* AgInSn (P63mc): r2SCAN+rVV10 density of electronic states g(E) within roughly 0.2 eV on either side of the Fermi level 0.422 states/eV per atom
* Zn$_2$CdS$_2$Se (C222, #21), under biaxial strain of +1% in the (001) plane: Stillinger-Weber (force field) (remark: doubtful: it relaxed to a cell whose proportions differ from the given one's by over 8%; without LO-TO splitting) highest-frequency Γ mode without LO–TO splitting 383 1/cm
* t-HfO$_2$, shear strain of +3.6% between the [001] and [110] directions: hybrid DFT (HSE06) (remark: without LO-TO splitting) highest-frequency Γ mode without LO–TO splitting 678 1/cm; vs observed: unstrained HfO2 (P21/c): highest zone-centre phonon 773 cm⁻¹ (Raman scattering)
* PbFeRuZr (F-43m, #216): DFT (r2SCAN) volume per atom 17 Å³ per atom
* GaIn$_2$NaI$_4$ (P2/m, #10): OFR2 volume per atom 36 Å³ per atom
* La$_2$SbTe (R-3m, #166): DFT (r2SCAN) ρ(300 K) 22 μΩ·cm
* TiZrNb$_2$N$_4$ (P3m1, #156): PET-OMAD-S (machine-learned potential) E$_{form}$ -1.6 eV/atom
* In2BiSbSe4 (P2/m): PET-OMAD-S (machine-learned potential) (remark: without LO-TO splitting) highest-frequency Γ mode without LO–TO splitting 149 1/cm
* chalcopyrite CuGaS2 (I-42d), -1.5% biaxial strain in the (001) plane: DFT (r2SCAN) volume per atom 18 Å³ per atom; vs observed: unstrained CuGaS2 (I-42d): volume 18.72 Å³/atom (diffraction)
* trigonal Cr2MoVN4 (P3m1, #156), +1.6% (0001) biaxial strain: HSEsol+SOC density of electronic states g(E) within roughly 0.2 eV on either side of the Fermi level 0.332 states/eV per atom, strain energy 10.96 meV atom⁻¹, average in-plane normal stress (+ tensile, − compressive) 12.62 GPa
* Pd$_4$Eu$_2$AsP$_3$ (Amm2, #38): hybrid DFT (HSE06) magnetic moment 1.4 Bohr magnetons per atom
* PdSrSb (P6$_3$/mmc, #194): HSE03+SOC density of electronic states g(E) within roughly 0.2 eV on either side of the Fermi level 0.702 states/eV per atom